With r²SCAN-L, we obtain for ilmenite NiTiO<sub>3</sub> (remark: not the ground state) a calculated largest E<sub>g</sub> near the Fermi energy of 1.621 eV and a calculated E<sub>LUMO</sub> − E<sub>HOMO</sub> of 1.621 eV.
With DFT (PBEsol), we obtain for Ca1 S4 Sn2 [Ama2, #40] a calculated largest E<sub>g</sub> near the Fermi energy of 1.153 eV and a calculated E<sub>LUMO</sub> − E<sub>HOMO</sub> of 1.153 eV.
With hybrid DFT (HSE06), we obtain for Ga5AlPSb5 [P1] a calculated largest E<sub>g</sub> near the Fermi energy of 0.293 eV and a calculated E<sub>LUMO</sub> − E<sub>HOMO</sub> of 0.293 eV.
With DFT (PBEsol), we obtain for a neutral Cl self-interstitial in Cl6 K1 Na2 Sb1 [R3, #146] (supercell size: 30 atoms) a calculated largest E<sub>g</sub> near the Fermi energy of 2.787 eV and a calculated E<sub>LUMO</sub> − E<sub>HOMO</sub> of 0.000 eV.
Calculations on F substituting for O (site 1 of 2) in MoSn2O6 [P42/mnm] (1 in 24) with HSE12s yield a calculated largest E<sub>g</sub> near the Fermi energy of 1.735 eV, a calculated E<sub>LUMO</sub> − E<sub>HOMO</sub> of 1.735 eV, a M<sub>tot</sub> per cell of 9 μB and a maximum atom-resolved spin moment of 1.942 μB.
Calculations on ordered Mg<sub>0.5</sub>Zn<sub>0.5</sub>O [C2/m, #12] with rev-vdW-DF2 yield a calculated largest E<sub>g</sub> near the Fermi energy of 2.194 eV and a calculated E<sub>LUMO</sub> − E<sub>HOMO</sub> of 2.194 eV. In experiments on Mg0.5Zn0.5O (alloy), the band gap is 4.5 eV (film, metastable solid solution).
Calculations on Pb incorporated on the Sc sublattice in zircon ScVO<sub>4</sub> (1/6 substitution) with PBE0 (remark: doubtful: the run may have ended in a false, metastable or unconverged electronic or spin state) yield a calculated largest E<sub>g</sub> near the Fermi energy of 1.921 eV, a calculated E<sub>LUMO</sub> − E<sub>HOMO</sub> of 0.000 eV, a M<sub>tot</sub> per cell of 0.500 μB and a maximum atom-resolved spin moment of 0.123 μB. Measurements on undoped ScVO4 (I41/amd) find an optical gap of 3.49 eV (77 K, lowest band of the luminescence excitation spectrum).
Calculations on Re incorporated on the Si sublattice in zircon-type HfSiO<sub>4</sub> (12.5% Re substitution) with DFT (r2SCAN) yield a calculated largest E<sub>g</sub> near the Fermi energy of 1.712 eV and a calculated E<sub>LUMO</sub> − E<sub>HOMO</sub> of 1.397 eV. In the lab, undoped HfSiO4 (amorphous) shows a band gap of 6.0 eV.
With DFT (PBEsol), we obtain for Hf incorporated on the Nb sublattice (6-fold site) in Al1 Lu1 Nb2 O8 [P1, #1] (1/6 substitution) (remark: doubtful: it relaxed to a cell whose proportions differ from the given one's by over 8%) a calculated largest E<sub>g</sub> near the Fermi energy of 2.721 eV and a calculated E<sub>LUMO</sub> − E<sub>HOMO</sub> of 0.404 eV.
Calculations on Se incorporated on the Te sublattice (3-fold site) in Au1 Ba1 Sc1 Te3 [Cmcm, #63] (1/18 substitution) with DSH yield a calculated largest E<sub>g</sub> near the Fermi energy of 1.279 eV and a calculated E<sub>LUMO</sub> − E<sub>HOMO</sub> of 1.279 eV.
With OFR2, we obtain for a neutral Cr-site vacancy in Ba1 Cr2 O8 Tl2 [R-3m, #166] (supercell size: 26 atoms) a calculated largest E<sub>g</sub> near the Fermi energy of 1.630 eV and a calculated E<sub>LUMO</sub> − E<sub>HOMO</sub> of 1.630 eV.
Calculations on Mo incorporated on the Ta sublattice in Li1 Na2 S4 Ta1 [P-42m, #111] (1/4 substitution) with hybrid DFT (HSE06) yield a calculated largest E<sub>g</sub> near the Fermi energy of 1.813 eV, a calculated E<sub>LUMO</sub> − E<sub>HOMO</sub> of 1.282 eV, a M<sub>tot</sub> per cell of 1 μB and a maximum atom-resolved spin moment of 0.752 μB.
With hybrid DFT (HSE06), we obtain for P incorporated on the N sublattice (site 4 of 4) in Ga1 In5 N6 [R3, #146] (1/12 substitution) a calculated largest E<sub>g</sub> near the Fermi energy of 0.586 eV and a calculated E<sub>LUMO</sub> − E<sub>HOMO</sub> of 0.586 eV.
Calculations on Co incorporated on the P sublattice in wurtzite-derived Mg<sub>2</sub>PN<sub>3</sub> (12.5% Co substitution) with hybrid DFT (HSE06) yield a calculated largest E<sub>g</sub> near the Fermi energy of 2.423 eV and a calculated E<sub>LUMO</sub> − E<sub>HOMO</sub> of 2.423 eV. Measurements on undoped Mg2PN3 (Cmc21) find a band gap of 5.0 eV (powder, diffuse reflectance).
With B3LYP, we obtain for Mg2ZnS3 [Cc] a calculated largest E<sub>g</sub> near the Fermi energy of 4.458 eV and a calculated E<sub>LUMO</sub> − E<sub>HOMO</sub> of 4.458 eV.
With HSE03, we obtain for Co incorporated on the Mn sublattice in Mn1 P1 S3 [C2/m, #12] (1/6 substitution) (remark: doubtful) a calculated largest E<sub>g</sub> near the Fermi energy of 2.408 eV. Experimentally, undoped Mn1 P1 S3 (C2/m) has a band gap of 3.0 eV.